First-principles data

Formula & Space group & System & Functional & Remark & Result & experiment \\
\hline
hexagonal MgCdZnSe$_3$(10$\bar{1}$0) & P6$_3$mc, No. 186 & 3.6-Å-thick slab & LDA & - & electron affinity 3.7 eV & - \\
rhombohedral IrPdPtAgO$_6$ & R3, No. 146 & - & r2SCAN+D3(BJ)-ATM & - & volume 12 Å³ per atom & - \\
tetragonal RhPt$_2$Zn & I4/mmm, No. 139 & - & PBEsol+DMFT & - & largest lasting moment of a d shell in the paramagnet 0.287 μB; largest instantaneous moment of a d shell 1.221 μB & - \\
trigonal Ga$_8$Te$_3$Se$_5$ & P3m1, No. 156 & Sb atom occupying a Se lattice site (site 5 of 5), 20% Sb doping & r2SCAN+D3(BJ) & - & lattice constant a 3.889 Å; lattice constant c 32.99 Å; mean distance from the doped site to its 3 nearest neighbours 2.694 Å; change in volume per atom 1.286 % & - \\
VCoGe & Pnma & (010) surface, 7.3 Å film & GGA-PBEsol & - & density of states within about 0.2 eV of the Fermi level 1.075 states/eV per atom & - \\
cubic Na$_2$PdH$_6$ & Fm$\bar{3}$m, No. 225 & - & r²SCAN & - & volume 11 Å³ per atom & - \\
monoclinic Sc$_4$AuSe$_3$ & P2/c, No. 13 & neutral Au vacancy, 32-atom supercell, referenced to the pure elements & GGA-PBEsol & - & defect formation energy 1.7 eV & - \\
β-nickel monosulfide(11$\bar{2}$0) & - & 9.4-Å-thick slab & r²SCAN & - & surface energy 0.7 J/m² & - \\
Rb2ReCl6 & Fm-3m & (111) surface, 11.5 Å film & HSEsol & not the ground state & electron affinity 3.6 eV & - \\
trigonal ZrNb$_2$MoS$_8$ & P3m1, No. 156 & neutral Mo-on-S antisite (site 4 of 8), 36-atom supercell, referenced to the pure elements & rVV10 & doubtful: a label or description may not fit the structure that was computed & defect formation energy 3.6 eV & - \\
W$_2$S$_3$Te & - & 2D slab & r²SCAN & - & lattice constant a 3.272 Å; lattice constant b 5.630 Å; height between the outermost atoms 3.492 Å & - \\
PdNiIn3 & P-3m1 & (10-10) surface, 11.5 Å film & HISS & - & density of states within about 0.2 eV of the Fermi level 0.337 states/eV per atom & - \\
monoclinic Sr$_2$Pt$_2$InSn$_3$(010) & Cm, No. 8 & 6.6-Å-thick slab & PET-MAD-S 1.6 (machine-learned potential) & - & surface energy 0.9 J/m² & - \\
orthorhombic MnFe$_3$Co(100) & Imm2, No. 44 & 3.6-Å-thick slab & HSE06 & - & calculated band gap 0.0 eV & - \\
trigonal Hf$_3$TiSe$_8$ & P$\bar{3}$m1, No. 164 & - & N12 & doubtful: it includes the strain energy of another functional's geometry & energy of formation -1.2 eV per atom & - \\
La8PtAu2 & - & (110) film, about 10 Å thick (on the ordered crystal's own axes) & HISS & - & density of states within about 0.2 eV of the Fermi level 0.962 states/eV per atom & - \\
Mo2Si & P-31m & - & PBEsol+DMFT & - & largest lasting moment of a d shell in the paramagnet 0.072 μB; largest instantaneous moment of a d shell 1.762 μB; mass enhancement of the quasiparticles 1.114 & - \\
A15 Ta$_3$Au & - & - & PET-OMAD-S (machine-learned potential) & - & volume 17 Å³ per atom & volume = 17.78 Å³/atom (diffraction) \\
Mg2C3 & Pnnm & (001) surface, 3.7 Å film & r²SCAN & - & ionization potential 4.0 eV & - \\
monoclinic HgZnTe$_2$ & P2, No. 3 & - & LDA & - & calculated gap between filled and empty levels 0.017 eV & - \\
tetragonal Ir$_3$Si & I4/mcm, No. 140 & - & SevenNet-l3i5 (machine-learned potential) & - & energy of formation -0.4 eV per atom & formation enthalpy = -36.7 kcal/mol, or -0.398 eV/atom (298 K) \\
monoclinic NbSnSe$_4$ & C2/m, No. 12 & 2D slab, 2-layer & rev-vdW-DF2 & doubtful & work function 5.6 eV & - \\
cubic Sr$_2$AgBi & Fm$\bar{3}$m, No. 225 & - & HSE12s & doubtful: the gap is so narrow that the bands may be crossed or inverted & calculated band gap 0.1 eV & - \\
laitakarite (Bi4Se3) & R-3m & Cd substituting for Bi (3-fold site), 1 in 16 & TM & doubtful: it includes the strain energy of another functional's geometry & substitution energy 1.0 eV & - \\